Simulation summary

| Compound | Symmetry | System | Functional | Remark | Result | experiment |
|---|---|---|---|---|---|---|
| tantalum tungsten boride TaW₃B₄ | Cm, no. 8 | (312̄) facet | r2SCAN | - | γ_surf 2.7 J/m^2 | - |
| Lu₂O₂S | P6₃/mmc, no. 194 | - | r2SCAN | - | crystallographic density D_x 8.93 g/cm³; signed distance to the hull of all other phases (positive above) -92 meV atom⁻¹; cohesive energy per atom 6.91 eV atom⁻¹ | Lu2O2S (P-3m1): density 8.9 g/cm³ |
| AsSc₄Te₄ | I4/m, no. 87 | - | r2SCAN | - | atomic volume 27 Å3/atom | - |
| Na2MgRuH6 | Fm-3m | - | r2SCAN | - | hydrogenic donor ionization energy E_D 93.13 meV; effective Bohr radius of a hydrogenic donor 7.7 Å; static relative permittivity ε_r screening a point charge 10.2 | - |
| palladium platinum tin silicide Pd₄Pt₂SnSi₂ | Pm, no. 6 | - | r2SCAN | - | crystallographic density D_x 11.96 g/cm³; cohesive energy per atom 5.14 eV atom⁻¹; D(E_F) 0.19 per eV per atom | - |
| Zr3Al2Si | C2/c | - | r2SCAN | - | crystallographic density D_x 5.12 g/cm³; signed distance to the hull of all other phases (positive above) 42 meV atom⁻¹; cohesive energy per atom 5.50 eV atom⁻¹; D(E_F) 0.52 per eV per atom | - |
| sodium zinc tin arsenide Na₂Zn₇Sn₂As₈ | P4₂/nmc, no. 137 | - | HSE06 | - | calculated energy gap 0.5 eV | - |
| hafnium titanium vanadium nitride Hf₂Ti₇VN₁₀ | Pm, no. 6 | H interstitial (Hᵢ) | r2SCAN | - | binding energy of a single interstitial H atom -2.10 eV; volume change on inserting one H atom 4.3 Å3; ΔM_tot of the cell on adding one H atom 0.04 μB | - |
| tetragonal BaC₂ | - | - | PBE0 | - | calculated smallest direct band-gap energy E_g,dir 4.21 eV; crystallographic density D_x 3.88 g/cm³; signed distance to the hull of all other phases (positive above) 77 meV atom⁻¹ | density 3.9 g/cm³ (X-ray density) |
| Pt-Cu compound PtCu₈ | I4/mmm, no. 139 | - | r2SCAN | - | bulk modulus B 176 GPa | - |
| CsYSe2 | R-3m | - | r2SCAN+rVV10 | - | heat of formation -2.0 eV atom⁻¹ | - |
| bayerite AlH₃O₃ | - | - | r2SCAN+D4 | - | heat of formation -1.9 eV atom⁻¹ | Al2O3(H2O)3 (gibbsite, P21/c): formation enthalpy -2562.7 kJ/mol (298 K) |
| strontium ruthenium oxide SrRuO₃ | Cmcm, no. 63 | - | r2SCAN | - | largest site-resolved magnetic moment 0.84 μB; μ_0M_s 0.00 T; ferromagnetic stabilization energy relative to the lowest competing magnetic order -107 meV per magnetic atom | SrRuO3 (Pnma): ordered moment 1.4 μB (for Ru, neutron powder diffraction); SrRuO3 (orthorhombic, Pnma): saturation magnetisation 0.25 T (0 K) |
| AsNdSe | P2₁/m, no. 11 | - | r2SCAN+rVV10 | - | atomic volume 24 Å3/atom | - |
| rubidium nickel aluminum silicide Rb₂NiAl₄Si₂ | I4/mmm, no. 139 | - | r2SCAN+rVV10 | - | surface energy weighted by Wulff facet area fractions 0.28 J/m^2; relative area of the most exposed facet family in the Wulff construction 77 %; Wulff shape flatness 6.09; degree of elongation of the equilibrium particle shape 1; sphericity of the equilibrium crystal shape 0.56; E_form (5 nm NP) -0.146 eV atom⁻¹ | - |
| lithium zirconium nitride Li₁₇Zr₉N₁₇ | P3m1, no. 156 | - | r2SCAN | - | crystallographic density D_x 4.30 g/cm³; signed distance to the hull of all other phases (positive above) 42 meV atom⁻¹; cohesive energy per atom 4.98 eV atom⁻¹ | - |
| copper arsenide Cu₃As | P6₃/mmc, no. 194 | (303̄1) facet | r2SCAN | - | work function 4.7 eV | - |
| lithium titanium nitride Li₁₁Ti₂₄N₃₆ | P2/m, no. 10 | compare: mixture | BEEF-vdW | - | energy of formation ΔE_f at the BEEF-vdW level -1.304 eV atom⁻¹; Bayesian error estimate for the energy of formation (BEEF-vdW) 0.214 eV atom⁻¹; spread in the energy relative to the mixture of competing phases 9 meV atom⁻¹; proportion of ensemble members predicting it to be more stable than the competing-phase mixture 0.00 % | - |
| zinc aluminum boride Zn₆Al₁₀B | R3m, no. 160 | (0001) facet | RPBE | on the ZnAl3 side of (0001), next to Al and Zn, at a higher saddle than the lowest, with the bond at 1.77 Å | RPBE energy of the N₂ dissociation transition state relative to the gas-phase molecule and clean surface 1.88 eV | - |
| W-Pt-Ag compound WPtAg | P2/m, no. 10 | (001) facet | RPA, on RPBE's structures | - | RPA adsorption energy of CO -0.22 eV | - |
| Al₂O₅Si | C2/c, no. 15 | - | r2SCAN | - | net spin moment 0.0 Bohr magnetons per atom | - |
| FLiO₂Ti | C2/m, no. 12 | - | r2SCAN+rVV10 | - | heat of formation -3.3 eV atom⁻¹ | - |
| strontium tin arsenide SrSn₅As₄ | P2/m, no. 10 | - | r2SCAN | - | heat of formation -0.3 eV atom⁻¹ | - |
| BBi₃Ge₅O₁₈Po | P1, no. 1 | - | r2SCANh | - | heat of formation -1.7 eV atom⁻¹ | - |